{"compound": "LiCaP", "space_group": "P31m", "method": "r2SCAN meta-GGA", "lattice parameter a [Å]": 6.984, "c-axis lattice parameter [Å]": 4.139}
{"compound": "orthorhombic MgCuAl2", "space_group": "Cmcm", "method": "DFT (PBEsol)", "N(E) within ~0.2 eV of EF [states/eV per atom]": 0.275}
{"compound": "HfTi2N3", "space_group": "P-3m1", "system": "neutral Ti vacancy, 24-atom cell", "method": "DFT (PBE)", "N(E) within ~0.4 eV of EF [states/eV per atom]": 0.344}
{"compound": "brucite MgH2O2", "method": "PBE+D3(BJ)", "remark": "doubtful", "directionally averaged hole effective mass (harmonic mean) [mₑ]": 1.297}
{"compound": "tetragonal TiTa2N3", "space_group": "I4/mmm", "method": "r2SCAN meta-GGA", "N(E) within ~0.4 eV of EF [states/eV per atom]": 0.404}
{"compound": "rhombohedral Ru2Pt", "space_group": "R32", "system": "neutral vacancy on the Ru sublattice (VRu) (next to 4 Pt and 8 Ru), 24-atom supercell, Pt-rich conditions", "method": "r2SCAN meta-GGA", "energy of formation [eV]": 1.54}
{"compound": "cubic antiperovskite Ca3NP", "method": "r²SCAN+rVV10", "mean atomic volume [Å³ per atom]": 20.7, "experiment": "volume = 21.16 Å³/atom (diffraction)"}
{"compound": "monoclinic Ta2Se5", "space_group": "C2/m", "method": "vdW-DF-cx", "N(E) within ~0.4 eV of EF [states/eV per atom]": 0.425}
{"compound": "InBi", "space_group": "Immm", "method": "DFT (PBEsol)", "formation enthalpy [eV/atom]": 0.01}
{"compound": "diamond-cubic Ge", "space_group": "Fd-3m", "system": "substitutional Ga impurity (GaGe), 1 of 32 replaced", "method": "MACE-MPA-0 (machine-learned potential)", "substitution energy E_sub [eV]": 0.05}
{"compound": "C54 TiSi2", "space_group": "Fddd", "system": "(010) surface, 8.3 Å film", "method": "SevenNet-0 (machine-learned potential)", "surface formation energy [J/m²]": 1.42}
{"compound": "MnP-type IrSi", "space_group": "Pnma", "system": "(001) surface, film 12.5 angstroms in thickness", "method": "WC", "remark": "doubtful: it includes the strain energy of another functional's geometry", "surface formation energy [J/m²]": 2.44}